Simulation summary

Crystal, Space group, System, Theory, Remark, Highest Γ-point phonon frequency [1/cm], lab value
AlGaCu2O4, "P-3m1, no. 164", -, SevenNet-l3i5 (machine-learned potential), without LO-TO splitting, 760, -
Ag4YBa, "F-43m, no. 216", -, PET-OMAD-S (machine-learned potential), without LO-TO splitting, 171, -
Al5IrTi2, "C2/m, no. 12", -, HSE06, without LO-TO splitting, 413, -
C2H14F4O5TeZr, P-1, -, SevenNet-0+D3(BJ) (machine-learned potential), without LO-TO splitting, 3501, -
C28H14Cl2N4, "P-1, no. 2", "(001) biaxial strain, ε∥ = +2.25%, ε⊥ = 0", rVV10, without LO-TO splitting, 3118, -
Mo2Ru3Ni3, P-6m2, -, PET-OMat-S (machine-learned potential), without LO-TO splitting, 271, -
Ga4Ag3PdBa2, "P-4m2, no. 115", -, PET-OMat-S (machine-learned potential), without LO-TO splitting, 176, -
WInO4, P-3m1, -, PET-OMat-S (machine-learned potential), without LO-TO splitting, 949, -
HfVS3Se, Pm, -, rVV10, without LO-TO splitting, 328, -
ZrTi4S10, P-3m1, -, rVV10, without LO-TO splitting, 367, -
Ag2Te3, "R-3m, no. 166", -, HSE06+D3(BJ), without LO-TO splitting, 142, -
rock-salt KBr, Fm-3m, -3% uniaxial strain along [111], PBEsol, without LO-TO splitting, 116, "KBr (Fm-3m): highest zone-centre phonon 115 cm⁻¹ (film, far-infrared transmission)"